First-principles data

When trigonal BaSi2 is calculated with PBEsol, the volume is 24.4 Å³/atom. In the lab, it shows a volume of 25.20 Å³/atom (diffraction). When InPd2Mn (space group I4/mmm) is calculated with MACE-MPA-0 (machine-learned potential) (remark: doubtful: it relaxed to a cell whose proportions differ from the given one's by over 8%), the volume is 16.4 Å³/atom. We ran r2SCAN on GaLaO3 (space group Imma) and found that its volume is 11.8 Å³/atom. As measured, GaLaO3 (Pnma) has a volume of 11.78 Å³/atom (diffraction). When AuMnZr6 (space group Fmmm) is calculated with r2SCAN, the volume is 20.6 Å³/atom. When In2Sc2YN5 (space group Imm2) is calculated with r2SCAN, the volume is 12.6 Å³/atom. When MgSn2O3 (space group Pmn2_1) (-1% isotropic strain within the (001) plane) is calculated with PET-OMAD-S (machine-learned potential), the volume is 18.5 Å³/atom. We ran HSE06 on CeAu6Si2 (space group P4/mmm) (remark: doubtful: the run may have ended in a false, metastable or unconverged electronic or spin state) and found that its volume is 18.3 Å³/atom. When ordered Si0.5Ge0.1Sn0.4 (space group R3m) is calculated with PBEsol, the volume is 25.7 Å³/atom. When NiCu4Si2S7 (space group C2) is calculated with PET-OMat-S (machine-learned potential), the volume is 17.6 Å³/atom. As measured, NiCu4Si2S7 (C2) has a volume of 17.69 Å³/atom (diffraction). When Cr2MoC (space group Cmcm) (uniaxially strained by +0.75% along [100]) is calculated with PET-OMat-S (machine-learned potential), the volume is 10.6 Å³/atom. When In4AlP4As (space group R3m) is calculated with PET-OMAD-S+D3(BJ) (machine-learned potential), the volume is 24.2 Å³/atom. We ran r2SCAN on HfAl2BaO6 (space group P4/mmm) and found that its volume is 10.4 Å³/atom. When Zn3HgBeSe5 (space group C2) (Imm2-type order, 40% pairs of dissimilar atoms) is calculated with PET-OMat-S (machine-learned potential), the volume is 23.6 Å³/atom. When C3H9ClSi (space group P2_1/m) (+3% isotropic strain within the (100) plane) is calculated with r²SCAN+D3(BJ), the volume is 11.4 Å³/atom. In the lab, unstrained C3H9ClSi (P21/m) shows a volume of 11.72 Å³/atom (157 K, diffraction). When CoWTaTi (space group F-43m) is calculated with MACE-MPA-0 (machine-learned potential), the volume is 15.2 Å³/atom. When BiCa2I (space group R-3m) is calculated with PBEsol, the volume is 34.4 Å³/atom. When Zr3S2Se2Te2 (space group P-3m1) (-2% isotropic strain within the (0001) plane) is calculated with rev-vdW-DF2, the volume is 25.1 Å³/atom. We ran r2SCAN on In4HgPd (space group Fd-3m) and found that its volume is 24.3 Å³/atom. When CdNaF3 (space group R3c) is calculated with vdW-DF3-opt2, the volume is 14.4 Å³/atom. When Sn2ZnCdTe4 (space group P3m1) (+1% biaxial strain in the (0001) plane) is calculated with rev-vdW-DF2, the volume is 35.6 Å³/atom. When CuCaCl4 (space group I4/mcm) is calculated with MACE-MPA-0 (machine-learned potential), the volume is 23.7 Å³/atom. We ran PBEsol on Co3Fe (space group Pm-3m) (remark: doubtful) and found that its volume is 10.6 Å³/atom. When ψ-In2Au3 (+1.6% isotropic strain within the (10-10) plane) is calculated with r2SCAN, the volume is 21.3 Å³/atom. When BiIn2Ni2Pd2Sb (space group Pm) is calculated with PET-OMat-S (machine-learned potential), the volume is 19.8 Å³/atom.